Computed values

compound; symmetry; case; experiment; theory; atomic volume [Å^3/atom]
MnS₂; #186; -3.6% (0001) biaxial strain; unstrained MnS2 (Pa-3): volume = 18.76 Å³/atom (diffraction); r2SCAN+rVV10; 17.6
Cd₃PbS₄; #221; -; -; MS1; 22.2